Calculated properties

When Ni2AlSi (P4/mmm) is calculated with r2SCAN, the volume is 11 Å³ per atom.
We ran HSE06+D3 on TlHS (Cmc21) and found that its volume is 21 Å³ per atom.
When rock-salt AgCl (Fm-3m) is calculated with PBE0, the volume is 22 Å³ per atom. Experimentally, it has a volume of 21.33 Å³/atom (diffraction).
We ran r2SCAN+rVV10 on Ti2Au3Cd2 (I4/mmm) and found that its volume is 18 Å³ per atom.
We ran r2SCAN on Na3CuOTe (I4mm) and found that its volume is 24 Å³ per atom.
When CsSn5 (P6/mmm) is calculated with r2SCAN+rVV10, the volume is 33 Å³ per atom.
When PtZn6Ge (Fm-3m) is calculated with PBEsol, the volume is 14 Å³ per atom.
We ran r2SCAN on Hf2BeSiTe (P-6m2) and found that its volume is 18 Å³ per atom.
We ran r2SCAN on ScPd3B (Pm-3m) and found that its volume is 15 Å³ per atom.
When ordered Hf0.5Ti0.5Pt3 (P4/mmm) is calculated with r2SCAN, the volume is 16 Å³ per atom.
We ran r2SCAN on Pd2BeAl (P4/mmm) and found that its volume is 13 Å³ per atom.
We ran HSE06 on AsPO4 (P21) and found that its volume is 13 Å³ per atom. In the lab, AsPO4 (Pnma) shows a volume of 12.71 Å³/atom (diffraction).